Relaxed structures from a DFT study of Mn on Ce's site in CeO2 (Fm-3m)

They can include metastable forms and reference structures, such as a clean host or a free molecule. Learned potentials proposed many of the starting structures, and made any amorphous part.

A periodic cell (Ce19MnO40, charge -1, net moment 4 μB), relaxed in DD-RSH-CAM with forces of up to 0.12 eV/Å left:
60
Lattice="-2.7188 5.4377 8.1565 8.1565 5.4377 2.7188 -8.1565 5.4377 -2.7188" pbc="T T T"
O -6.856 6.787 -1.416
O -4.104 6.808 -1.356
Mn 0.002 0.918 0.001
Ce -2.765 2.742 -0.019
Ce -5.464 5.383 -0.023
Ce 0 5.415 0.002
Ce -2.684 8.174 0.017
O -4.11 4.07 1.316
O -1.393 4.051 1.343
O 1.365 6.742 1.334
O -6.791 6.803 1.318
O -4.144 9.528 1.349
O 1.345 4.051 1.393
O 4.035 4.098 1.377
O -1.332 6.742 1.364
O -4.066 6.793 1.392
O -1.496 9.378 1.489
O 1.489 9.376 1.498
Ce -2.719 5.444 2.707
Ce 2.707 5.443 2.723
Ce -5.436 8.137 2.721
Ce 0.016 8.176 2.688
Ce -2.696 10.822 2.691
Ce -0.019 2.744 2.765
O -1.377 4.098 4.034
O 6.857 6.787 4.019
O -9.378 9.377 3.95
O -4.032 9.508 4.046
O 1.316 4.069 4.112
O -4.082 6.803 4.119
O -1.355 6.806 4.106
O 1.391 6.794 4.066
O 4.12 6.802 4.084
O -6.728 9.529 4.089
O -1.341 9.537 4.123
O 1.35 9.529 4.147
O -4.109 12.232 4.092
O -1.36 12.245 4.052
Ce 2.72 8.136 5.437
Ce -2.698 8.179 5.392
Ce -5.425 10.88 5.436
Ce -0.022 5.383 5.466
Ce 0.004 10.881 5.451
Ce -2.733 13.612 5.471
O 4.089 9.529 6.732
O 1.319 6.803 6.793
O -6.751 9.537 6.781
O -4.06 9.487 6.764
O -1.325 9.489 6.814
O 1.394 9.507 6.843
O -4.081 12.178 6.824
O -1.384 12.179 6.795
O 1.346 12.232 6.765
O -4.017 6.786 6.857
O -1.417 6.786 6.857
Ce -0.03 13.615 8.142
Ce 0.045 8.179 8.176
Ce 2.747 10.826 8.179
O 3.949 9.377 9.378
O 1.386 12.245 9.514

A periodic cell (Ce19MnO40, charge -2, net moment 1 μB), relaxed in DD-RSH-CAM with forces of up to 0.14 eV/Å left:
60
Lattice="-2.7188 5.4377 8.1565 8.1565 5.4377 2.7188 -8.1565 5.4377 -2.7188" pbc="T T T"
O -6.923 6.731 -1.379
O -4.044 6.749 -1.295
Mn -0.03 0.936 0.004
Ce -2.778 2.752 -0.023
Ce -5.465 5.388 -0.025
Ce -2.686 8.184 0.01
O -4.12 4.084 1.318
O -1.416 4.064 1.338
O -6.778 6.817 1.327
O 1.361 6.758 1.318
O 1.288 4.107 1.445
O 4.095 4.165 1.441
O -4.062 6.812 1.424
O -1.336 6.755 1.358
O -4.145 9.538 1.376
O -1.496 9.393 1.47
O 1.493 9.373 1.494
Ce -2.719 5.455 2.71
Ce 2.707 5.457 2.722
Ce -5.439 8.15 2.732
Ce 0.022 8.183 2.677
Ce -2.697 10.829 2.692
Ce -0.017 2.751 2.76
O -9.353 9.373 3.932
O -1.362 4.107 4.024
O 1.389 6.814 4.041
O 6.827 6.804 4.014
O -1.349 12.247 4.045
O 1.324 4.077 4.13
O -4.081 6.809 4.134
O -1.351 6.815 4.097
O 4.108 6.812 4.091
O -6.719 9.52 4.107
O -4.023 9.517 4.062
O -1.335 9.539 4.095
O 1.338 9.535 4.125
O -4.085 12.243 4.094
Ce -2.694 8.184 5.397
Ce 2.72 8.155 5.441
Ce -5.425 10.885 5.443
Ce 0.01 10.891 5.447
Ce -0.011 5.388 5.466
Ce -2.716 13.614 5.467
O 1.378 6.751 6.734
O 4.12 9.531 6.732
O -1.484 6.733 6.823
O -6.763 9.528 6.78
O -4.083 9.492 6.771
O -1.388 9.548 6.754
O 1.446 9.572 6.786
O -4.055 12.189 6.814
O -1.367 12.197 6.79
O 1.35 12.252 6.77
O -4.047 6.799 6.87
Ce -2.716 10.871 8.15
Ce -0.022 13.612 8.142
Ce 0.035 8.167 8.175
Ce 2.747 10.827 8.183
O 3.973 9.375 9.366
O 1.375 12.265 9.512

A periodic cell (Ce19MnO40, charge -3), relaxed in DD-RSH-CAM with forces of up to 0.13 eV/Å left:
60
Lattice="-2.7188 5.4377 8.1565 8.1565 5.4377 2.7188 -8.1565 5.4377 -2.7188" pbc="T T T"
O -6.637 6.929 -1.201
Ce -2.692 2.69 0.028
Ce -5.454 5.438 -0.032
Ce -2.691 8.187 0.029
O -4.068 4.067 1.338
O -1.356 4.11 1.319
O -4.071 6.804 1.338
O -1.357 6.769 1.319
O 1.34 4.102 1.358
O 4.057 4.08 1.383
O -6.799 6.787 1.428
O 1.34 6.768 1.357
O 4.057 6.801 1.382
O -4.139 9.524 1.351
O -1.511 9.379 1.517
O 1.52 9.377 1.519
Ce -0.004 2.675 2.688
Ce -2.715 5.437 2.719
Ce 2.696 5.438 2.724
Ce -5.451 8.158 2.716
Ce -0.005 8.2 2.688
Ce -2.69 10.875 2.698
O -1.361 4.058 4.011
O -4.099 6.811 4.018
O -1.36 6.813 4.013
O -9.475 9.482 4.024
O 1.337 4.074 4.077
O 1.335 6.803 4.077
O 4.014 6.785 4.072
O -6.788 9.515 4.07
O -4.074 9.513 4.07
O -1.34 9.531 4.141
O 1.357 9.528 4.146
O -4.071 12.24 4.07
O -1.34 12.215 4.141
O 6.642 6.938 4.237
Ce -0.03 5.436 5.422
Ce -2.712 8.138 5.432
Ce 2.706 8.153 5.434
Ce -5.42 10.874 5.438
Ce -2.71 13.611 5.431
Ce 0.005 10.876 5.476
O -4.12 6.832 6.75
O -1.315 6.84 6.743
O 4.056 9.504 6.738
O 1.373 6.791 6.789
O -6.736 9.535 6.772
O -4.052 9.515 6.782
O -1.347 9.519 6.828
O 1.365 9.508 6.834
O -6.735 12.224 6.769
O -4.052 12.227 6.781
O -1.346 12.241 6.827
O 1.366 12.235 6.834
Mn -2.719 5.438 6.969
Ce -0.018 8.126 8.203
Ce -2.715 10.875 8.153
Ce 2.735 10.876 8.154
Ce -0.018 13.625 8.202
O 4.034 9.473 9.467

A periodic cell (Ce19MnO40, charge -3, net moment 4 μB), relaxed in DD-RSH-CAM:
60
Lattice="-2.7188 5.4377 8.1565 8.1565 5.4377 2.7188 -8.1565 5.4377 -2.7188" pbc="T T T"
O -6.718 6.847 -1.279
Ce -2.692 2.686 -0.015
Ce -5.447 5.437 -0.029
Ce -2.692 8.19 -0.015
O -1.361 4.091 1.309
O 1.334 4.088 1.318
O -1.36 6.791 1.308
O 1.334 6.779 1.318
O -4.059 9.524 1.347
O -4.075 4.064 1.358
O 4.042 4.084 1.369
O -6.792 6.782 1.387
O -4.075 6.804 1.359
O 4.043 6.797 1.368
O -1.375 9.483 1.371
O 1.443 9.455 1.444
Ce 0.005 2.678 2.676
Ce -2.723 5.438 2.693
Ce 2.709 5.437 2.712
Ce -5.435 8.154 2.714
Ce 0.005 8.196 2.676
Ce -2.667 10.875 2.68
O -1.429 4.028 3.995
O 1.414 4.027 4.01
O -1.431 6.841 3.993
O 1.413 6.853 4.01
O -4.106 6.788 4.059
O 4.095 6.782 4.066
O 6.779 6.838 4.092
O -9.562 9.427 4.105
O -6.734 9.468 4.123
O -4.049 9.515 4.054
O -1.331 9.528 4.07
O 1.364 9.536 4.108
O -4.048 12.242 4.053
O -1.331 12.215 4.07
Ce -0.031 5.437 5.439
Ce -2.715 8.129 5.445
Ce 2.722 8.159 5.433
Ce -5.425 10.875 5.42
Ce 0.009 10.875 5.44
Ce -2.715 13.621 5.446
O -4.153 6.825 6.741
O 1.422 6.838 6.843
O -1.403 6.891 6.819
O -6.764 9.531 6.794
O -4.061 9.516 6.77
O -1.361 9.538 6.777
O 1.35 9.517 6.797
O 4.051 9.532 6.777
O -6.765 12.226 6.795
O -4.062 12.228 6.77
O -1.361 12.217 6.777
O 1.349 12.226 6.797
Mn -2.762 5.438 8.04
Ce -2.717 10.875 8.134
Ce -0.037 8.123 8.154
Ce 2.714 10.875 8.166
Ce -0.037 13.627 8.153
O 4.002 9.482 9.457

A periodic cell (Ce19MnO40, charge -3, net moment 2 μB), relaxed in DD-RSH-CAM:
60
Lattice="-2.7188 5.4377 8.1565 8.1565 5.4377 2.7188 -8.1565 5.4377 -2.7188" pbc="T T T"
O -6.912 6.737 -1.342
O -4.046 6.737 -1.309
Mn -0.025 0.882 0.038
Ce -2.769 2.743 -0.022
Ce -5.465 5.386 -0.022
Ce -2.689 8.178 0.001
O -4.108 4.077 1.309
O -6.775 6.813 1.346
O -1.344 6.757 1.331
O 1.355 6.756 1.323
O -1.407 4.054 1.366
O 4.089 4.158 1.427
O -4.061 6.804 1.396
O -1.496 9.394 1.437
O -4.143 9.522 1.351
O 1.291 4.101 1.465
O 1.466 9.384 1.485
Ce -2.712 5.445 2.706
Ce 2.71 5.45 2.721
Ce -5.434 8.143 2.732
Ce 0.016 8.182 2.676
Ce -2.695 10.817 2.694
Ce -0.017 2.748 2.775
O -9.362 9.355 3.932
O -1.362 4.082 4.037
O -1.298 6.742 4.035
O 1.416 6.817 4.035
O -4.081 9.565 4.007
O -1.281 9.585 4.036
O 1.327 4.075 4.146
O -4.138 6.741 4.073
O 4.119 6.8 4.086
O 6.836 6.807 4.055
O -6.743 9.509 4.119
O 1.366 9.529 4.123
O -4.08 12.244 4.088
O -1.348 12.251 4.067
Ce 2.729 8.143 5.439
Ce -2.698 8.156 5.412
Ce -5.425 10.877 5.439
Ce -0.022 5.385 5.473
Ce 0.003 10.885 5.453
Ce -2.721 13.601 5.458
O 1.39 6.75 6.728
O 4.132 9.507 6.721
O -6.792 9.515 6.783
O -4.14 9.534 6.831
O -1.335 9.608 6.81
O 1.464 9.559 6.781
O -4.056 12.193 6.801
O -1.387 12.212 6.798
O 1.321 12.249 6.778
O -1.434 6.646 6.883
O -4.086 6.733 6.926
Ce -2.719 10.866 8.149
Ce -0.034 13.606 8.139
Ce 0.031 8.16 8.174
Ce 2.746 10.819 8.175
O 3.965 9.365 9.353
O 1.361 12.261 9.515

A periodic cell (Ce19MnO40, charge -2, net moment 3 μB), relaxed in DD-RSH-CAM with forces of up to 0.11 eV/Å left:
60
Lattice="-2.7188 5.4377 8.1565 8.1565 5.4377 2.7188 -8.1565 5.4377 -2.7188" pbc="T T T"
O -6.855 6.797 -1.382
O -4.107 6.804 -1.369
Mn 0.005 0.905 0.034
Ce -2.761 2.738 -0.024
Ce -5.465 5.386 -0.02
Ce -0.006 5.425 0.001
Ce -2.685 8.169 0.002
O -4.095 4.071 1.307
O -1.342 6.747 1.339
O 1.357 6.749 1.339
O -6.785 6.807 1.335
O -4.14 9.522 1.319
O -1.386 4.049 1.366
O 1.339 4.058 1.418
O 4.028 4.099 1.364
O -4.061 6.794 1.367
O -1.505 9.372 1.465
O 1.468 9.388 1.495
Ce -2.71 5.438 2.709
Ce 2.71 5.448 2.72
Ce -5.429 8.146 2.718
Ce 0.011 8.178 2.689
Ce -2.691 10.821 2.691
Ce -0.022 2.744 2.777
O -1.373 4.081 4.048
O -1.294 6.739 4.046
O -9.383 9.369 3.95
O -4.088 9.567 3.994
O 1.32 4.075 4.122
O -4.141 6.744 4.059
O 1.423 6.805 4.064
O 4.131 6.802 4.083
O 6.864 6.795 4.052
O -6.749 9.524 4.101
O 1.377 9.532 4.147
O -1.279 9.594 4.061
O -4.103 12.243 4.09
O -1.361 12.257 4.069
Ce 2.73 8.141 5.442
Ce -2.7 8.158 5.406
Ce -5.428 10.882 5.432
Ce -0.022 5.381 5.467
Ce 0.002 10.888 5.451
Ce -2.731 13.603 5.463
O 4.109 9.512 6.723
O 1.33 6.809 6.783
O -6.782 9.533 6.777
O -4.121 9.539 6.827
O 1.409 9.505 6.836
O -4.083 12.189 6.806
O -1.399 12.189 6.799
O 1.324 12.243 6.769
O -4.058 6.723 6.917
O -1.371 6.723 6.919
O -1.274 9.537 6.87
Ce -0.041 13.613 8.137
Ce 0.04 8.181 8.178
Ce 2.748 10.819 8.167
O 3.935 9.367 9.357
O 1.377 12.245 9.509

A periodic cell (Ce19MnO40, charge +2, net moment 1 μB), relaxed in HSE06 with forces of up to 0.15 eV/Å left:
60
Lattice="-2.7188 5.4377 8.1565 8.1565 5.4377 2.7188 -8.1565 5.4377 -2.7188" pbc="T T T"
Mn -7.795 5.749 -2.432
O -4.209 4.041 -1.341
O -6.722 6.908 -1.324
Ce -2.78 2.758 -0.109
Ce -5.425 5.468 0.027
Ce -2.728 8.093 0.081
O 1.134 9.899 1.093
O -1.331 3.835 1.28
O -4.094 6.816 1.317
O 1.279 7.004 1.313
O -4.194 9.553 1.322
O -4.101 4.109 1.42
O 1.459 4.206 1.365
O -1.375 6.564 1.404
O -6.804 6.738 1.363
O -1.621 9.186 1.621
Ce 0.035 2.744 2.694
Ce -2.738 5.37 2.74
Ce 2.745 5.488 2.71
Ce -5.458 8.154 2.69
Ce -2.763 10.753 2.707
Ce -0.096 8.08 2.769
O 7.169 6.446 3.768
O -9.373 9.237 3.833
O 1.352 9.439 3.938
O -1.389 12.248 3.908
O -1.362 4.093 3.958
O -4.076 6.735 3.969
O 4.232 6.828 4.046
O -4.074 9.457 4.047
O -4.14 12.161 4.042
O 1.295 4.019 4.086
O 1.421 6.726 4.078
O -6.761 9.578 4.084
O -1.344 6.81 4.223
O -1.378 9.541 4.167
Ce -2.641 13.504 5.337
Ce 0.005 5.339 5.415
Ce 2.716 8.136 5.42
Ce -2.806 8.187 5.433
Ce 0 10.809 5.383
Ce -5.482 10.93 5.417
O -4.351 7.102 6.541
O 1.364 9.569 6.711
O -1.36 12.027 6.719
O 1.25 6.864 6.779
O -1.373 9.308 6.837
O -4.125 9.74 6.767
O -6.773 12.203 6.794
O 1.354 12.285 6.782
O -4.046 12.502 6.805
O 4.072 9.453 6.958
O -1.573 6.522 7.132
Ce -2.713 10.86 8.146
Ce 2.69 10.985 8.082
Ce -0.04 13.562 8.062
Ce 0.077 8.218 8.174
O 1.608 9.496 9.467
O 1.23 12.197 9.471
O 4.748 10.089 10.047

A periodic cell (Ce19MnO40, net moment 3 μB), relaxed in HSE06 with forces of up to 0.20 eV/Å left:
60
Lattice="-2.7188 5.4377 8.1565 8.1565 5.4377 2.7188 -8.1565 5.4377 -2.7188" pbc="T T T"
O -6.965 6.595 -1.317
Ce -2.707 8.198 -0.104
Ce -2.722 2.719 -0.038
Ce -5.384 5.468 0.053
O -0.814 9.852 1.052
O 1.307 3.976 1.315
O -4.093 4.093 1.325
O -4.081 6.802 1.323
O 1.567 9.534 1.309
O 3.969 4.076 1.36
O -1.357 4.26 1.382
O -6.779 6.82 1.361
O 1.333 6.772 1.353
O -1.381 7 1.393
O -3.869 9.523 1.359
Ce -0.052 2.71 2.724
Ce 2.704 5.438 2.703
Ce -2.724 5.463 2.722
Ce -5.423 8.159 2.691
Ce -0.002 8.183 2.696
Ce -2.693 10.979 2.68
O -1.391 9.514 3.904
O -4.084 6.796 3.995
O -6.888 9.481 4.044
O 1.348 9.527 4.046
O 1.438 4.1 4.061
O 1.29 6.816 4.066
O 3.971 6.782 4.051
O -4.155 9.502 4.108
O -4.075 12.231 4.056
O -1.344 12.204 4.124
O -1.326 4.056 4.157
O -1.388 6.785 4.177
O 6.568 7.084 4.254
Ce -2.817 8.103 5.447
Ce 2.703 8.15 5.413
Ce -5.451 10.839 5.428
Ce -0.011 10.841 5.408
Ce -2.783 13.59 5.443
Ce -0.025 5.437 5.456
Mn -10.235 10.644 5.647
O -4.23 6.911 6.633
O -1.355 9.386 6.715
O 4.106 9.527 6.702
O 1.337 6.773 6.771
O -6.714 9.506 6.76
O -4.041 9.53 6.817
O 1.343 9.477 6.775
O -1.338 12.148 6.794
O -4.087 12.174 6.804
O 1.366 12.21 6.762
O -6.843 12.25 6.78
O -1.386 6.531 7.03
O -1.556 14.865 6.984
Ce -0.044 8.117 8.136
Ce -2.725 10.862 8.148
Ce 2.712 10.856 8.137
Ce 0.042 13.492 8.107
O 3.848 9.335 9.272
O 1.296 12.21 9.492

A periodic cell (Ce19MnO40, charge -3, net moment 4 μB), relaxed in HSE06:
60
Lattice="-2.7188 5.4377 8.1565 8.1565 5.4377 2.7188 -8.1565 5.4377 -2.7188" pbc="T T T"
O -6.73 6.838 -1.292
Ce -2.691 2.685 -0.015
Ce -5.451 5.437 -0.033
Ce -2.691 8.191 -0.015
O -1.361 4.09 1.311
O 1.336 4.086 1.322
O -1.36 6.792 1.31
O 1.337 6.781 1.323
O -4.061 9.523 1.348
O -4.075 4.065 1.354
O 4.04 4.083 1.368
O -6.791 6.783 1.384
O -4.075 6.803 1.355
O 4.041 6.798 1.367
O -1.364 9.49 1.363
O 1.431 9.464 1.431
Ce 0.005 2.68 2.676
Ce -2.719 5.438 2.697
Ce 2.707 5.437 2.716
Ce -5.435 8.156 2.714
Ce 0.005 8.194 2.676
Ce -2.668 10.875 2.678
O -1.42 4.035 4.004
O 1.403 4.031 4.022
O -1.421 6.834 4.002
O 1.402 6.848 4.022
O -4.105 6.791 4.057
O 4.093 6.783 4.067
O 6.788 6.831 4.084
O -9.56 9.439 4.102
O -6.742 9.477 4.111
O -4.048 9.514 4.056
O -1.333 9.527 4.069
O 1.365 9.534 4.106
O -4.047 12.242 4.055
O -1.332 12.217 4.07
Ce -0.033 5.437 5.445
Ce -2.714 8.128 5.445
Ce 2.721 8.157 5.433
Ce -5.429 10.875 5.419
Ce 0.01 10.875 5.438
Ce -2.714 13.622 5.446
O -4.145 6.818 6.748
O 1.415 6.83 6.831
O -1.401 6.88 6.816
O -6.765 9.527 6.795
O -4.062 9.516 6.77
O -1.358 9.537 6.779
O 1.35 9.516 6.802
O 4.052 9.528 6.775
O -6.766 12.229 6.796
O -4.062 12.229 6.771
O -1.358 12.218 6.779
O 1.35 12.228 6.801
Mn -2.763 5.438 8.035
Ce -2.717 10.875 8.135
Ce -0.035 8.121 8.153
Ce 2.717 10.875 8.168
Ce -0.036 13.629 8.153
O 4.01 9.488 9.464

A periodic cell (Ce19MnO40, net moment 3 μB), relaxed in HSE06:
60
Lattice="-2.7188 5.4377 8.1565 8.1565 5.4377 2.7188 -8.1565 5.4377 -2.7188" pbc="T T T"
O -4.202 4.125 -1.323
O -4.059 6.817 -1.327
O -6.701 6.936 -1.247
Ce -5.507 5.518 -0.031
Ce 0.008 5.463 0.006
Ce -2.737 2.723 0.118
Ce -2.808 8.109 0.065
O 1.119 9.542 1.136
O -1.415 9.745 1.19
O 1.368 4.142 1.346
O -1.362 6.947 1.341
O -4.061 4.029 1.425
O 4.111 4.106 1.377
O -1.348 4.253 1.35
O -6.805 6.85 1.418
O -4.11 6.753 1.42
O 1.411 6.835 1.398
O -4.09 9.457 1.392
Ce 0.023 2.744 2.705
Ce 2.709 5.443 2.738
Ce -0.007 8.207 2.684
Ce -2.729 10.921 2.71
Ce -2.724 5.426 2.752
Ce -5.461 8.172 2.772
O -1.397 6.747 4.014
O -1.375 9.458 4.017
O 1.358 9.578 3.986
O -9.704 9.748 4.032
O -4.029 12.283 4.047
O -1.35 4.021 4.064
O 1.38 4.141 4.089
O 3.975 6.745 4.078
O 1.295 6.872 4.101
O -6.881 9.483 4.09
O -4.121 9.566 4.097
O -4.096 6.836 4.225
O -1.325 12.16 4.162
O 6.582 7.081 4.323
Ce -0.018 5.519 5.437
Ce -2.644 8.158 5.441
Ce -2.667 13.539 5.37
Ce 2.7 8.16 5.453
Ce -5.445 10.838 5.45
Ce 0.026 10.911 5.459
O -1.125 7.083 6.609
O 1.458 6.748 6.834
O -4.12 9.231 6.81
O 1.359 9.496 6.779
O -1.397 9.683 6.775
O -4.069 12.021 6.765
O 1.365 12.207 6.836
O -1.34 12.384 6.831
O 4.074 9.552 6.864
O -4.014 14.667 6.883
O -3.787 6.198 7.087
Mn -2.94 15.663 7.937
Ce -0.01 8.165 8.167
Ce 2.743 10.87 8.207
Ce -0.011 13.63 8.183
O 1.489 12.274 9.526

A periodic cell (Ce19MnO40, charge +2, net moment 1 μB), relaxed in DD-RSH-CAM with forces of up to 0.13 eV/Å left:
60
Lattice="-2.7188 5.4377 8.1565 8.1565 5.4377 2.7188 -8.1565 5.4377 -2.7188" pbc="T T T"
Mn -7.778 5.767 -2.415
O -4.213 3.998 -1.319
O -6.722 6.922 -1.324
Ce -2.78 2.751 -0.108
Ce -5.423 5.464 0.041
Ce -2.733 8.09 0.071
O 1.159 9.899 1.114
O -1.33 3.808 1.273
O 3.945 6.716 1.323
O -4.106 6.852 1.294
O 1.27 7.035 1.308
O -4.21 9.577 1.318
O -4.11 4.143 1.442
O 1.452 4.226 1.368
O -1.383 6.537 1.404
O -6.81 6.71 1.374
O -1.636 9.16 1.634
Ce 0.02 2.746 2.695
Ce -2.747 5.376 2.738
Ce 2.745 5.486 2.711
Ce -5.459 8.155 2.685
Ce -2.766 10.746 2.706
Ce -0.102 8.079 2.776
O 7.153 6.456 3.802
O -9.348 9.214 3.815
O -1.371 4.127 3.948
O -4.076 6.715 3.95
O 1.354 9.411 3.926
O -1.411 12.286 3.906
O -4.046 9.425 4.031
O -4.166 12.135 4.042
O 1.272 3.986 4.096
O 1.452 6.693 4.075
O 4.248 6.854 4.056
O -6.739 9.598 4.089
O -1.327 6.844 4.231
O -1.366 9.582 4.168
Ce -2.641 13.501 5.33
Ce 0.013 5.331 5.412
Ce 2.714 8.132 5.42
Ce -2.796 8.191 5.429
Ce 0.001 10.81 5.378
Ce -5.481 10.922 5.408
O -4.361 7.123 6.526
O 1.355 9.592 6.691
O -1.351 12.004 6.723
O 1.243 6.884 6.769
O -1.375 9.281 6.837
O -4.12 9.766 6.756
O -6.771 12.153 6.778
O 1.362 12.311 6.802
O -4.037 12.539 6.813
O 4.065 9.437 6.981
O -1.547 6.528 7.118
Ce -2.714 10.862 8.143
Ce 2.678 10.994 8.071
Ce -0.041 13.56 8.069
Ce 0.089 8.216 8.165
O 1.609 9.453 9.444
O 4.729 10.122 10.073

A periodic cell (Ce19MnO40, net moment 3 μB), relaxed in DD-RSH-CAM with forces of up to 0.12 eV/Å left:
60
Lattice="-2.7188 5.4377 8.1565 8.1565 5.4377 2.7188 -8.1565 5.4377 -2.7188" pbc="T T T"
O -6.858 6.668 -1.399
O -4.103 6.828 -1.364
Ce -2.738 8.124 -0.116
Ce -2.718 2.697 -0.027
Ce -5.434 5.423 0.039
Ce -0.02 5.421 -0.006
O -0.828 9.801 1.096
O -4.108 4.049 1.318
O 1.295 3.976 1.315
O -6.807 6.813 1.32
O -4.115 6.754 1.334
O 3.96 4.096 1.373
O -1.375 4.23 1.369
O 1.344 6.718 1.385
O -1.389 6.962 1.366
O -3.797 9.487 1.371
O 1.408 9.458 1.366
Ce -0.052 2.695 2.696
Ce -2.735 5.449 2.705
Ce 2.711 5.435 2.704
Ce -5.429 8.133 2.704
Ce -0.014 8.127 2.749
Ce -2.729 10.976 2.752
O -1.402 9.491 3.937
O -4.095 6.805 4.018
O -6.867 9.464 4.046
O -1.305 4.033 4.112
O 1.475 4.098 4.068
O -1.396 6.759 4.121
O 1.274 6.824 4.086
O 3.95 6.754 4.063
O -4.159 9.518 4.113
O 1.343 9.532 4.098
O -4.063 12.251 4.058
O -9.601 9.539 4.155
O -1.353 12.195 4.158
O 6.574 7.037 4.265
Ce 0.007 5.422 5.421
Ce 2.701 8.154 5.429
Ce -5.469 10.833 5.433
Ce -0.02 10.866 5.422
Ce -2.815 8.104 5.453
Mn -10.115 10.823 5.467
Ce -2.766 13.609 5.463
O -4.196 6.869 6.666
O -1.367 9.482 6.729
O 4.113 9.538 6.712
O 1.366 6.754 6.79
O -6.791 9.533 6.758
O -4.08 9.493 6.825
O 1.35 9.471 6.809
O -4.087 12.14 6.781
O -1.361 12.238 6.829
O 1.353 12.204 6.752
O -1.367 6.69 6.885
Ce -0.024 8.17 8.137
Ce 0.01 13.517 8.137
Ce 2.732 10.866 8.162
O 3.857 9.318 9.305
O 1.315 12.238 9.498

A periodic cell (Ce19MnO40, charge -2, net moment 3 μB), relaxed in DD-RSH-CAM:
60
Lattice="-2.7188 5.4377 8.1565 8.1565 5.4377 2.7188 -8.1565 5.4377 -2.7188" pbc="T T T"
O -6.817 6.734 -1.479
O -4.091 6.819 -1.357
Ce -2.76 2.751 -0.014
Ce -5.465 5.393 -0.015
Ce -2.675 8.184 0.019
O -4.135 4.076 1.323
O -1.444 4.105 1.288
O 1.404 4.106 1.329
O 1.367 6.758 1.348
O -4.122 9.533 1.336
O 4.068 4.103 1.379
O -6.733 6.752 1.379
O -4.035 6.811 1.385
O -1.315 6.757 1.36
O 4.109 6.811 1.371
O -1.491 9.375 1.489
O 1.507 9.373 1.519
Ce 2.71 5.449 2.726
Ce -2.719 5.454 2.706
Ce -5.439 8.151 2.717
Ce 0.017 8.174 2.694
Ce -2.692 10.831 2.687
Ce -0.018 2.729 2.751
O 6.812 6.734 3.957
O -9.366 9.383 3.977
O -4.034 9.524 4.032
O -1.439 4.164 4.096
O -4.086 6.813 4.103
O -1.356 6.828 4.089
O 1.388 6.815 4.065
O 4.105 6.816 4.096
O -6.726 9.528 4.118
O -1.342 9.527 4.109
O -4.139 12.25 4.096
O -1.42 12.186 4.113
O 1.371 4.134 4.165
O 1.332 9.521 4.155
Ce 2.708 8.147 5.44
Ce -2.697 8.192 5.378
Ce -5.426 10.893 5.437
Ce -0.023 5.387 5.464
Ce -0.004 10.886 5.453
Ce -2.728 13.623 5.47
O -4.058 9.501 6.739
O 4.061 9.539 6.731
O -4.02 6.808 6.821
O -1.428 6.804 6.82
O 1.306 6.805 6.794
O -6.743 9.547 6.795
O -1.333 9.495 6.787
O -4.075 12.194 6.821
O -1.377 12.193 6.823
O 1.347 12.24 6.792
O 1.379 9.515 6.851
Mn -2.722 6.351 8.123
Ce 0.042 8.185 8.179
Ce 2.747 10.83 8.177
Ce -2.712 10.867 8.156
Ce -0.026 13.616 8.154
O 3.976 9.4 9.381

A periodic cell (Ce19MnO40, charge -3, net moment 2 μB), relaxed in DD-RSH-CAM:
60
Lattice="-2.7188 5.4377 8.1565 8.1565 5.4377 2.7188 -8.1565 5.4377 -2.7188" pbc="T T T"
O -6.669 6.911 -1.238
Ce -5.459 5.437 -0.035
Ce -2.7 2.704 0.052
Ce -2.7 8.171 0.052
O -4.067 4.063 1.341
O -1.359 4.112 1.315
O 1.33 4.107 1.317
O -4.067 6.81 1.343
O -1.359 6.764 1.313
O 1.33 6.766 1.318
O 4.024 4.014 1.424
O -6.793 6.773 1.388
O 4.024 6.862 1.424
O -4.09 9.532 1.37
O -1.472 9.394 1.486
O 1.487 9.4 1.482
Ce 0.007 2.676 2.677
Ce -2.713 5.437 2.708
Ce 2.708 5.437 2.72
Ce -5.448 8.15 2.716
Ce 0.007 8.198 2.677
Ce -2.68 10.875 2.682
O -1.404 4.026 4.006
O 1.418 4.022 4.004
O -4.06 6.847 4.018
O -1.404 6.846 4.005
O 1.417 6.854 4.004
O 4.065 6.779 4.09
O -9.597 9.538 4.112
O -6.747 9.479 4.124
O -4.051 9.526 4.073
O -1.337 9.535 4.118
O 1.363 9.541 4.109
O -4.05 12.227 4.073
O -1.336 12.211 4.118
O 6.684 6.92 4.204
Ce 0.04 5.437 5.399
Ce -2.715 8.202 5.389
Ce 2.709 8.163 5.435
Ce -5.442 10.875 5.443
Ce -2.714 13.546 5.389
Ce 0.011 10.875 5.455
O 4.096 9.469 6.736
O -3.998 6.778 6.837
O -1.441 6.776 6.828
O 1.41 6.831 6.843
O -6.76 9.543 6.793
O -4.079 9.501 6.77
O -1.386 9.504 6.795
O 1.289 9.469 6.758
O -6.759 12.207 6.794
O -4.079 12.249 6.77
O -1.386 12.248 6.794
O 1.289 12.278 6.757
Mn -2.72 5.438 7.238
Ce -2.719 10.875 8.138
Ce 2.665 10.876 8.138
Ce -0.015 8.126 8.21
Ce -0.016 13.624 8.211
O 4.159 9.535 9.556
